Simulation summary

Rh5AgZn6 (Immm) was studied in r2SCAN meta-GGA, where its G-modulus equals 74 GPa and its Young modulus equals 195 GPa. RbNd2AgS4 (Cmcm, #63) was studied in r²SCAN+rVV10, without spin-orbit coupling, over all directions, where its me* equals 0.76 m_0. Co2Ta9S6 (P-62m) was studied in r²SCAN+rVV10, where its degree of elongation of the equilibrium particle shape equals 1.46, its equilibrium morphology flatness equals 1, its largest {hkl} Wulff area fraction equals 60 %, its weighted surface energy γ̄ (Wulff shape) equals 1.63 J/m², its energy of formation of a 5 nm nanocrystal equals -0.598 eV/atom and its Wadell sphericity of the Wulff polyhedron equals 0.92. Within r2SCAN meta-GGA, the (111) surface of TiZnAl2 (P4/mmm) is found to have a γ_surf of 1.65 J/m². TbDyC4 (C2/m, #12) was studied in r2SCAN meta-GGA, where its mass per unit volume equals 7.34 g/cc, its formation energy ΔEcp relative to the most competing phases equals 45 meV atom⁻¹ and its total DOS at the Fermi energy equals 0.24 per eV per atom. Within r²SCAN, harmonic, NiAs-type beryllium selenide is found to have a min. optical phonon freq. at Γ (DFT-r2SCAN, neg. if imag.) of -226 cm-1, a maximum Γ-point phonon frequency ω_max (r²SCAN, no non-analytic term correction) of 514 cm-1, a lowest r2SCAN vibrational frequency among modes that double the unit cell (negative for an imaginary mode) of -190 cm-1, a softest unstable phonon frequency calculated with the r2SCAN functional (negative, or 0 if there is none) of -226 cm-1 and a maximum phonon frequency (r2SCAN) of 514 cm-1. In experiments on BeSe (F-43m), the highest zone-centre phonon is 501 cm⁻¹ (film, Raman scattering). ZrCuSiAs (P4/nmm, #129) was studied in r2SCAN meta-GGA, where its mass per unit volume equals 6.62 g/cc, its formation energy ΔEcp relative to the most competing phases equals 14 meV atom⁻¹, its atomization energy per atom equals 4.96 eV/atom and its total DOS at the Fermi energy equals 0.15 per eV per atom. Within r2SCAN meta-GGA, HfTa2B2 (Immm, #71) is found to have a magnetic moment of 0.00 μ_B/atom. Mn3SnC(100) (Pm-3m, #221) was studied in r2SCAN meta-GGA, where its γ_surf equals 1.24 J/m². Bi5S7 (C2/m, #12) was studied in r²SCAN+rVV10, where its magnetic moment equals 0.00 μ_B/atom. Within r2SCAN meta-GGA, BeIn2SiN4 (I-4) is found to have an atomic volume of 11.4 Å3/atom. Within r²SCAN+rVV10, Cu16Mg8PtGe7Te32 (I-42m, #121) is found to have a mass per unit volume of 5.57 g/cc, a formation energy ΔEcp relative to the most competing phases of 67 meV atom⁻¹ and an atomization energy per atom of 3.35 eV/atom. Sr4Nb3O10(001) (I4/mmm, #139) was studied in r2SCAN meta-GGA, where its γ_surf equals 0.82 J/m². Within r2SCAN meta-GGA, Hf2NbSi2(301) (P4/mbm, #127) is found to have a γ_surf of 2.47 J/m². Within r²SCAN+rVV10, HgZn3Te4 (P-43m) is found to have a mass per unit volume of 6.33 g/cc, a formation energy ΔEcp relative to the most competing phases of 9 meV atom⁻¹ and an atomization energy per atom of 2.39 eV/atom. A Sn dopant on a vanadium site (Sn_{V}) in Ca7V3N9 (P21/m, #11) was studied in the study of a defect (r²SCAN, along one configuration coordinate), where its FWHM of the defect emission band at 300 K equals 0.40 eV and its defect electron-phonon coupling strength (Huang-Rhys S) equals 5.3. Within r2SCAN meta-GGA, HfZr32Te31 (Cm, #8) is found to have a formation enthalpy of -0.94 eV/atom. CuAlTeSe (I212121) was studied in the study of doping limits (r²SCAN, against HSE06's band edges), where its Fermi-level limit for hole doping, measured upward from the top of the valence band equals -0.12 eV, its n-type pinning energy below the CBM equals 0.88 eV and its lower of the n-type and p-type doping limits equals -0.12 eV. Within r2SCAN meta-GGA, LuMoO4 (C2/c, #15) is found to have a mass per unit volume of 7.91 g/cc, a formation energy ΔEcp relative to the most competing phases of 12 meV atom⁻¹ and an atomization energy per atom of 6.44 eV/atom. Within HSE06 hybrid DFT, strontium orthogermanate (Sr2GeO4) (I4/mmm, #139) is found to have a calculated minimum direct energy gap of 5.00 eV and a calculated band-gap energy (incl. SOC) of 4.59 eV. BaSrZnTeO6(210) (F-43m, #216) was studied in r2SCAN meta-GGA, where its γ_surf equals 1.20 J/m². alpha-cristobalite SiO2 (P41212) was studied in HSE06 hybrid DFT, where its magnetic moment equals 0.00 μ_B/atom. Within r2SCAN meta-GGA, Zr3CTe(010) (Cmcm, #63) is found to have a ΔE_F* (r2SCAN) of -2.813 eV. Within optB86b-vdW, Sc2SBr2 (R-3m, #166) is found to have a calculated VBM–CBM gap of 0.00 eV. Within r²SCAN+rVV10, Hf3Cd3O (Fd-3m, #227) is found to have a magnetic moment of 0.00 μ_B/atom. Mn12Ge5 (I4/m, #87) was studied in r2SCAN meta-GGA, where its mass per unit volume equals 7.14 g/cc, its formation energy ΔEcp relative to the most competing phases equals 71 meV atom⁻¹, its atomization energy per atom equals 3.52 eV/atom and its total DOS at the Fermi energy equals 0.66 per eV per atom. Within r2SCAN meta-GGA, Ba4FePaO8 (Cmmm, #65) is found to have a G-modulus of 43 GPa and a Young modulus of 113 GPa. Within r²SCAN+rVV10, sodium carbodiimide (Na2CN2) (C2/m, #12) is found to have a G-modulus of 26 GPa and a Young modulus of 66 GPa. MoPt5 (Cmmm, #65) was studied in r2SCAN meta-GGA, where its bulk modulus B0 equals 271 GPa. Within r2SCAN meta-GGA, Zr2Te (Pnma, #62) is found to have a bulk modulus B0 of 111 GPa. K2CdO2 (Pbcn) was studied in r²SCAN+rVV10, where its calculated VBM–CBM gap equals 1.82 eV. ScNb2B6(0001) (P6/mmm, #191) (sites: 2) was studied in RPA, on RPBE's structures, where its RPA adsorption energy of CO equals -1.35 eV.